Compound & Space group & Case & Theory & Remark & Result & measured \\
\hline
YTiO3 & Pnma, #62 & double counting: following, bands: r2scan, kelvin: 600, wavelength: 633 & r²SCAN+DMFT at 600 K with no U on the anions & as a metal, which may be false & gap of the paramagnet in DMFT's optics 0.0 eV; reflectance at 633 nm by DMFT 11 %; absorption coefficient at 633 nm by DMFT 4.6 per μm; weight of the conductivity under 0.5 eV by DMFT, as a share of the bands' 7 %; solar absorptance of a metal's flat surface by DMFT 88 %; daylight transmittance of a metal's 10 nm film by DMFT 90 % & YTiO3 (perovskite, Pnma): band gap = 1.0 eV (Mott insulator) \\
Mn2CrO6 & P42/mnm & double counting: following, bands: pbesol, kelvin: 600, wavelength: 633 & PBEsol+DMFT at 600 K with no U on the anions & as a metal, which may be false & gap of the paramagnet in DMFT's optics 0.0 eV; reflectance at 633 nm by DMFT 33 %; absorption coefficient at 633 nm by DMFT 25.2 per μm; weight of the conductivity under 0.5 eV by DMFT, as a share of the bands' 9 %; solar absorptance of a metal's flat surface by DMFT 68 %; daylight transmittance of a metal's 10 nm film by DMFT 48 % & - \\
ferrous molybdate (FeMoO4) & P-1, #2 & double counting: following, bands: pbesol, kelvin: 600, wavelength: 633 & PBEsol+DMFT at 600 K with no U on the anions & - & gap of the paramagnet in DMFT's optics 1.2 eV; reflectance at 633 nm by DMFT 24 %; absorption coefficient at 633 nm by DMFT 5.7 per μm; photon energy at which an insulator's absorption reaches 5 per μm by DMFT 1.7 eV; solar absorptance of a 200 nm film by DMFT 53 % & - \\
α-iron sesquioxide & - & double counting: following, bands: pbesol, kelvin: 600, wavelength: 633 & PBEsol+DMFT at 600 K with no U on the anions & - & gap of the paramagnet in DMFT's optics 2.7 eV; reflectance at 633 nm by DMFT 11 %; absorption coefficient at 633 nm by DMFT 0.0 per μm; photon energy at which an insulator's absorption reaches 5 per μm by DMFT 3.2 eV; solar absorptance of an insulator's 200 nm film by DMFT 7 % & Fe2O3 (hematite (corundum type), R-3c): band gap = 2.0 eV (literature experiment) \\
MgV3O7 & Pmmn, #59 & double counting: following, bands: r2scan, kelvin: 600, wavelength: 633 & r²SCAN+DMFT at 600 K with no U on the anions & - & gap of the paramagnet in DMFT's optics 1.4 eV; reflectance at 633 nm by DMFT 14 %; absorption coefficient at 633 nm by DMFT 3.9 per μm; photon energy at which an insulator's absorption reaches 5 per μm by DMFT 2.2 eV; solar absorptance of a 200 nm film by DMFT 37 % & - \\